Computed values

Task: estimate the r2SCAN+D3(BJ) result for BiTeCl (space group P63mc).
Answer: cell parameter a 4.262 Å, c 12.64 Å, ρ 6.215 g cm⁻³ and nearest-neighbor distance averaged over all atoms 2.987 Å
Measurements on BiTeCl (P63mc) find a = 4.245, c = 12.399 Å (hexagonal layered low-pressure phase, single crystal, single-crystal XRD).

Q: What does PBEsol give for LiBO2 (space group P21/c) (-1.5% uniaxial strain along [001])?
A: The cell parameter a is 5.873 Å, the cell length b is 4.371 Å, the c is 6.309 Å, the ρ is 2.264 g cm⁻³, the nearest-neighbor distance averaged over all atoms is 1.498 Å and the shortest center-to-vertex distance in the O coordination polyhedron is 1.332 Å.
Experimentally, LiBO2 (monoclinic, infinite BO2 chains, P21/c) has a = 5.853, b = 4.346 Å (single crystal, P2_1/c setting, single-crystal XRD, on the paper's own axes). Experimentally, unstrained LiBO2 (P21/c) has a density of 2.18 g/cm³.

Task: estimate the PBE result for hcp Hf (space group P63/mmc).
Answer: cell parameter a 3.210 Å, c 5.066 Å, ρ 13.11 g cm⁻³ and nearest-neighbor distance averaged over all atoms 3.139 Å
In the lab, it shows a = 3.19, c = 5.05 Å (hcp) and a density of 13.29 g/cm³ (hcp, 293 K).

Task: estimate the PBE result for rhombohedral KYS$_{2}$ (space group R$\bar{3}$m, no. 166) (biaxially strained by -3% in the (0001) plane).
Answer: cell parameter a 3.931 Å, c 22.49 Å, ρ 3.179 g cm⁻³, nearest-neighbor distance averaged over all atoms 2.847 Å, shortest center-to-vertex distance in the S coordination polyhedron 2.739 Å and maximum first-shell bond length around sulfur 2.739 Å
When unstrained KYS2 (R-3m) is measured, a = 4.022, c = 21.884 Å (293 K, diffraction).

Task: estimate the PBEsol result for orthorhombic MoNiCuAl (space group Pmmm, no. 47) (biaxially strained by -0.5% in the (001) plane).
Answer: cell parameter a 3.639 Å, cell length b 3.679 Å, c 3.822 Å, ρ 7.957 g cm⁻³, nearest-neighbor distance averaged over all atoms 2.587 Å and shortest center-to-vertex distance in the Cu coordination polyhedron 2.587 Å

Q: What does rev-vdW-DF2 give for trigonal ordered Si$_{1.5}$Sn$_{0.5}$C (space group P3m1, no. 156) (pressurized to 2 GPa)?
A: The cell parameter a is 3.070 Å, the c is 10.58 Å, the ρ is 4.364 g cm⁻³, the nearest-neighbor distance averaged over all atoms is 2.029 Å, the shortest center-to-vertex distance in the C coordination polyhedron is 1.862 Å and the maximum first-shell bond length around carbon is 1.918 Å.

Task: estimate the PBE+U result for cubic NaIn$_{2}$CrF$_{6}$ (space group Fm$\bar{3}$m, no. 225).
Answer: cell parameter a 8.586 Å

Q: What does PBEsol give for trigonal TaNbN (space group P3m1, no. 156) (+0.5% axial strain in the [0001] direction)?
A: The cell parameter a is 3.092 Å, the c is 4.834 Å, the ρ is 11.95 g cm⁻³, the nearest-neighbor distance averaged over all atoms is 2.154 Å, the shortest center-to-vertex distance in the N coordination polyhedron is 2.150 Å and the maximum first-shell bond length around nitrogen is 2.161 Å.

Task: estimate the rev-vdW-DF2 result for monoclinic W$_{2}$Mo$_{2}$SeTe$_{7}$ (space group Pm, no. 6).
Answer: cell parameter a 6.296 Å, cell length b 3.461 Å, c 14.03 Å, ρ 8.343 g cm⁻³, nearest-neighbor distance averaged over all atoms 2.707 Å and cell angle beta (conventional cell) 94.45 °

Q: What does PBE+U give for orthorhombic EuSb₂Nb₂O₉ (space group Cmc2₁)?
A: The cell parameter a is 25.07 Å, the cell length b is 5.643 Å and the c is 5.815 Å.

Task: estimate the PBEsol result for monoclinic Al$_{2}$Ga$_{2}$P$_{3}$As (space group Pm, no. 6) (pressurized to 1.5 GPa).
Answer: cell parameter a 6.359 Å, cell length b 3.862 Å, c 6.684 Å, ρ 3.655 g cm⁻³, nearest-neighbor distance averaged over all atoms 2.358 Å and shortest center-to-vertex distance in the Ga coordination polyhedron 2.350 Å

Task: estimate the PBE result for Cd2HgTe3 (space group C222) (+3% biaxial strain in the (001) plane).
Answer: cell parameter a 6.831 Å, cell length b 20.49 Å, c 6.368 Å, ρ 6.024 g cm⁻³, nearest-neighbor distance averaged over all atoms 2.890 Å and shortest center-to-vertex distance in the Te coordination polyhedron 2.888 Å